Simulation summary

r²SCAN predicts that Ni2Ir4W5Mo (Cm) (+2.4% biaxial strain in the (001) plane) has an a-axis lattice constant of 27.35 Å, a lattice parameter b of 2.820 Å, a c-axis length of 4.676 Å, a calculated density of 17.83 g/cm^3, an avg. NN distance rNN of 2.688 Å and a minimum distance from Ni to its nearest neighbors of 2.641 Å.
r²SCAN gives ZrNbO4 (R-3m) (+2% uniaxial strain along [0001]) an a-axis lattice constant of 3.537 Å, a c-axis length of 17.74 Å, a calculated density of 6.432 g/cm^3, an avg. NN distance rNN of 2.171 Å, a minimum distance from O to its nearest neighbors of 2.161 Å and a maximum distance from O to its first-shell neighbors of 2.516 Å.
HSE06 predicts that Tl2FeFCl3 (Immm) (remark: not the ground state) has an a-axis lattice constant of 4.024 Å, a lattice parameter b of 5.181 Å, a c-axis length of 16.86 Å, a calculated density of 5.576 g/cm^3 and an avg. NN distance rNN of 2.585 Å.
r²SCAN predicts that Zn2Cd3MgSe6 (Cm) has an a-axis lattice constant of 15.61 Å, a lattice parameter b of 4.195 Å, a c-axis length of 10.03 Å, a calculated density of 5.077 g/cm^3, an avg. NN distance rNN of 2.525 Å and a β angle of the conventional unit cell of 105.8 °.
r²SCAN predicts that MnPbIn2Cl6 (R-3) has an a-axis lattice constant of 7.630 Å, a c-axis length of 17.32 Å, a calculated density of 4.019 g/cm^3 and an avg. NN distance rNN of 2.690 Å.
HSE06 gives Al5InSbAs5 (P3m1) (at 2 GPa) an a-axis lattice constant of 4.073 Å, a c-axis length of 20.12 Å, a calculated density of 4.285 g/cm^3, an avg. NN distance rNN of 2.465 Å, a minimum distance from Al to its nearest neighbors of 2.434 Å and a maximum distance from Al to its first-shell neighbors of 2.566 Å.
HSE06 predicts that GaInS3 (P61) (at 1.5 GPa) has an a-axis lattice constant of 6.681 Å, a c-axis length of 17.91 Å, a calculated density of 4.040 g/cm^3, an avg. NN distance rNN of 2.301 Å, a minimum distance from S to its nearest neighbors of 2.245 Å and a maximum distance from S to its first-shell neighbors of 2.691 Å. When GaInS3 (hexagonal, P65) at ambient pressure is measured, a = 6.6, c = 17.9 Å (single crystal, 100 K, single-crystal X-ray diffraction).
r²SCAN predicts that Ga3Al3In2P6Sb2 (Cm) has an a-axis lattice constant of 27.68 Å, a lattice parameter b of 4.053 Å, a c-axis length of 7.007 Å, a calculated density of 4.145 g/cm^3, an avg. NN distance rNN of 2.430 Å and a β angle of the conventional unit cell of 104.7 °.
r²SCAN gives Ag2MgBaAs2O8 (P-3) an a-axis lattice constant of 5.471 Å, a c-axis length of 7.318 Å, a calculated density of 5.734 g/cm^3 and an avg. NN distance rNN of 1.903 Å.
r²SCAN gives InPd8 (I4/mmm) an a-axis lattice constant of 8.397 Å, a c-axis length of 3.936 Å, a calculated density of 11.56 g/cm^3 and an avg. NN distance rNN of 2.778 Å.
HSE06+D3 gives C6H5NO2 (P-1) (at 2 GPa) an a-axis lattice constant of 6.100 Å, a calculated density of 1.701 g/cm^3, an avg. NN distance rNN of 1.138 Å, a minimum distance from C to its nearest neighbors of 1.077 Å and a relative volume change of -10.30 %.
HSE06 predicts that 4H-ZnS (P63mc) (+1% biaxial strain in the (11-20) plane) has an a-axis lattice constant of 3.858 Å, a c-axis length of 12.67 Å, a calculated density of 3.997 g/cm^3, an avg. NN distance rNN of 2.356 Å, a minimum distance from S to its nearest neighbors of 2.355 Å and a maximum distance from S to its first-shell neighbors of 2.370 Å. Measurements on unstrained ZnS (4H, P63mc) find a = 3.82, c = 12.48 Å. Measurements on unstrained ZnS (wurtzite, P63mc) find a density of 4.09 g/cm³ (natural mineral).